Calculated properties

| Compound | Symmetry | Case | Functional | Remark | Result | measured |
|---|---|---|---|---|---|---|
| elemental silver (Ag) | Fm3̄m | - | LDA (VWN) | doubtful: it includes the strain energy of another functional's geometry | ΔE relative to P63/mmc -1.99 meV atom⁻¹ | - |
| HfSn₃S₇Se | Pm | +2% [100] uniaxial strain, lateral dimensions fixed | PBE+D3(BJ) | - | E_strained − E_unstrained 3.082 meV atom⁻¹; σ (uniaxial, tension positive) 2.204 GPa | - |
| Ga₅AlP₆ | P3m1 | - | r²SCAN+D3(BJ) | - | direction-averaged hole mass m_h (harmonic mean) 0.253 m₀ | - |
| InAlN₂ | P3m1 | -3% [0001] uniaxial strain | PBE0@PBE | - | calculated band gap 2.91 eV | Al0.5In0.5N (alloy, wurtzite, P63mc): optical gap 2.56 eV (film, sputtered on sapphire, degenerate n-type 10^20-10^21 cm-3, Burstein-Moss shifted) |
| Sr₃P₂As₄Cl₄ | P3m1 | - | rev-vdW-DF2 | - | formation enthalpy -0.89 eV atom⁻¹ | - |
| LiAgSiSe₃ | Cc | under an applied pressure of 6 GPa | HSE06+D3(BJ) | - | calculated minimum direct energy gap 1.189 eV | - |
| Ga4PAs3 | I-42m | -3% biaxial strain in the (001) plane | DFT-PBE | - | effective mass of electrons 0.04 m₀ | GaP0.25As0.75 (alloy, F-43m): electron mass 0.15 m_e (5.7e+18 carriers per cm³, 300 K, n-type, reflectivity and Faraday rotation) |
| CsCdIBr₂ | P4/mmm | - | DFT-HSE06 | - | calculated band gap 1.35 eV | - |
| InCo | Pm3̄m | - | SCAN | - | net spin moment 0.42 μ_B/atom | - |
| PdAu | R-3m | +0.5% biaxial strain in the (0001) plane | DFT-PBEsol | - | average Fermi velocity 4.933 10⁵ m/s; E_strained − E_unstrained 0.697 meV atom⁻¹; average of the two in-plane principal stresses (tension taken as positive) 1.246 GPa | - |
| B3AlN2P2 | P3m1 | - | DFT-PBEsol | - | cell volume per atom 10.1 Å³/atom | - |
| CuGaCr₂Se₆ | R3 | +0.5% [0001] uniaxial strain | DFT (LDA) | - | net spin moment 0.43 μ_B/atom | - |
| Pb₂HfTiO₆ | Pmm2 | - | SevenNet-0 (machine-learned potential) | - | cell volume per atom 14.0 Å³/atom | - |
| FeCo5 | P2/m | - | DFT-PBEsol | - | distance from iron to the closest atom in its first coordination shell 2.458 Å; largest Fe–ligand distance in the first coordination shell 2.480 Å | - |
| Y₂ScAlO₆ | P6̄m2 | +1% equibiaxial strain in (0001), other strain components zero | DFT-r2SCAN | - | E_strained − E_unstrained 3.038 meV atom⁻¹; average of the two in-plane principal stresses (tension taken as positive) 3.747 GPa | - |
| Fe₇Co | Pmmm | - | PET-OMat-S (machine-learned potential) | - | minimum optical phonon frequency ω_min at the Γ point (imaginary modes negative) 70.58 cm^-1 | - |
| iridium monosilicide (IrSi) | F4̄3m | under an applied pressure of 12 GPa | DFT-PBEsol | - | a 5.181 Å; ρ 10.52 g/cm³; mean nearest-neighbour (NN) spacing 2.243 Å; ⟨d_NN⟩ (Ir site, 4-fold coordination) 2.243 Å | IrSi (Pnma) at ambient pressure: density 13.1 g/cm³ |
| germanium monosulfide (GeS) | R3m | (0001) in-plane biaxial strain of -1% | DFT (LDA) | - | E_strained − E_unstrained 1.789 meV atom⁻¹; average of the two in-plane principal stresses (tension taken as positive) -1.322 GPa | - |
| Mg₂Cl₃Br | P6̄m2 | - | DFT-PBEsol | without LO-TO splitting | highest optical phonon frequency at Γ 346 cm^-1 | - |
| Zn₂GaAl₃O₈ | Cm | (001) in-plane biaxial strain of +0.75% | PBEsol+D3(BJ) | doubtful | direction-averaged hole mass m_h (harmonic mean) 1.506 m₀ | - |
| CoNi₃Si₈ | Cmmm | - | DFT-PBE | - | ρ 4.830 g/cm³; mean nearest-neighbour (NN) spacing 2.323 Å; a 7.646 Å; b-axis length 10.79 Å; c-axis length 3.830 Å; ⟨d_NN⟩ (Co site, 8-fold coordination) 2.316 Å | - |
| NiCu₂Al₃ | P3̄m1 | - | DFT-PBEsol | - | DOS within ~0.2 eV of E_F 0.214 states/eV per atom | - |
| PtNiGe2 | Pmc21 | +1.2% biaxial strain in the (001) plane | PET-MAD-S 1.6 (machine-learned potential) | - | E_strained − E_unstrained 1.570 meV atom⁻¹; average of the two in-plane principal stresses (tension taken as positive) 1.341 GPa | - |
| C11b Cr₂Al | I4/mmm | +2% [110] uniaxial strain | SCAN | - | DOS within ~0.2 eV of E_F 0.778 states/eV per atom; average Fermi velocity 3.008 10⁵ m/s | - |
| fluorite-type magnesium fluoride | - | - | GW (G0W0@LDA) | - | calculated band gap 10.85 eV | MgF2 (P42/mnm): band gap 12.4 eV (reflectance) |
| MgZnW₂O₈ | P2 | - | DFT-PBEsol | - | formation enthalpy -2.24 eV atom⁻¹ | - |
| LaTiTaNbO₈ | P2 | - | MS2 | - | net spin moment 0.08 μ_B/atom | - |
| Ga₆Se₂Te₇ | C2/m | - | r²SCAN+D3(BJ) | - | ρ 6.396 g/cm³; mean nearest-neighbour (NN) spacing 2.634 Å; a 6.884 Å; b-axis length 11.91 Å; c-axis length 9.601 Å; conventional-cell β 104.3 deg | - |
| Cs₂AuTlI₆ | P4/mmm | under an applied pressure of 4 GPa | DFT-PBEsol | doubtful | DOS within ~0.2 eV of E_F 0.191 states/eV per atom | - |
| Nb₆BiSb | Pm3̄ | sheared by +4.5% between the [001] and [110] axes | DFT-PBEsol | - | DOS within ~0.2 eV of E_F 0.516 states/eV per atom; E_strained − E_unstrained 8.393 meV atom⁻¹; shear stress 3.172 GPa | - |
| tricobalt tetraoxide (Co₃O₄) | Fd3̄m | +4.5% equibiaxial strain in (001), other strain components zero | DFT-PBE | doubtful; without LO-TO splitting | highest optical phonon frequency at Γ 513 cm^-1 | unstrained Co3O4 (spinel, Fd-3m): highest zone-centre phonon 694 cm⁻¹ (powder, Raman spectroscopy) |
| Mg₆CdZnO₈ | C2/m | +2.25% [100] uniaxial strain | PBE0@PBE | - | calculated minimum direct energy gap 4.719 eV | - |